First-principles data

Task: estimate the revPBE result for antifluorite magnesium silicide (remark: of the electrons alone, at long wavelengths).
Answer: refractive index n 3.91 and optical birefringence 0.000
Measurements on Mg2Si (Fm-3m) find a refractive index of 4 (at 550 nm, approximate value).

Q: What does B3LYP give for KCN in Pmmn?
A: The computed lowest direct bandgap is 7.59 eV.

Q: What does r²SCAN0 give for wolframite indium tantalate in #13?
A: The shear modulus of a randomly oriented polycrystal is 83.0 GPa, the isotropic modulus of elasticity E is 220 GPa, the Poisson's ratio (polycrystalline average) is 0.322, the single-crystal elastic constant C11 is 298 GPa, the single-crystal elastic constant C12 is 170 GPa and the single-crystal elastic constant C13 is 171 GPa.

Task: estimate the MS2 result for CsCl-type TmAu.
Answer: unit cell dimension a 3.497 Å
Experiment gives it a = 3.516 Å (CsCl type, 298 K).

Task: estimate the MS2 result for eta-TiNi3.
Answer: enthalpy of formation -0.45 eV atom⁻¹
When it is measured, the formation enthalpy is -139.3 kJ/mol (hexagonal, 298 K).

Q: What does revTPSS give for NaCl-type lanthanum monosulfide (remark: the same as its TO mode, since it is a metal in this method)?
A: The LO phonon frequency at Γ is 266 cm-1.

Q: What does revPBE give for zinc-blende ZnS in F-43m (remark: of the electrons alone, at long wavelengths)?
A: The refractive index n is 2.42 and the optical birefringence is 0.000.
Experiment gives ZnS (F-43m) a refractive index of 2.26 (infrared ATR crystal). Experiment gives ZnS (wurtzite, P63mc) a size of the birefringence of 0.004 (single crystal, at 1400 nm).

Q: What does HSE06 hybrid DFT give for Ba1 O5 Y2 Zn1 in #62?
A: The total (electronic + ionic) dielectric constant is 20.3.
Measurements on Ba1 O5 Y2 Zn1 (Pnma) find a static permittivity of 15.4 (ceramic, at 10 GHz).

Q: What does HSE06+D3 give for AuCl3 in P21/c?
A: The cell volume per atom is 26.1 Å3/atom.
Experimentally, it has a volume of 26.81 Å³/atom (diffraction).

Q: What does LC-ωPBE give for BiO(IO3) (bismuth oxyiodate) in #29 (structure relaxed with r2SCAN+rVV10)?
A: The computed bandgap energy is 8.50 eV.
Measurements on it find an optical gap of 3.13 eV (orthorhombic, powder, 298 K, indirect, UV-vis diffuse reflectance).

Task: estimate the r²SCAN0 result for delafossite LaCuO2.
Answer: unit cell dimension a 3.832 Å and c-axis lattice parameter 16.955 Å
Experiment gives it a = 3.83, c = 17.1 Å (diffraction).

Q: What does r²SCAN+D3 give for Ce1 Cu2 Si2 in #139?
A: The cell volume per atom is 16.1 Å3/atom.
As measured, it has a volume of 16.59 Å³/atom (198 K, diffraction).

Q: What does vdW-DF2 give for Au2 Zr1 in #139?
A: The magnetization M is 0.08 μB/atom.

Task: estimate the r²SCAN, corrected for spin-orbit coupling result for half-Heusler ZrCoSb in F-43m.
Answer: enthalpy of formation -0.76 eV atom⁻¹

Q: What does DFT (PBE) give for alpha-cobalt(II) iodide in #164 (remark: in its own antiferromagnetic order)?
A: The magnetization M is 0.00 μB/atom.

Task: estimate the B3LYP result for tetragonal spinel lithium zinc niobate.
Answer: enthalpy of formation -2.52 eV atom⁻¹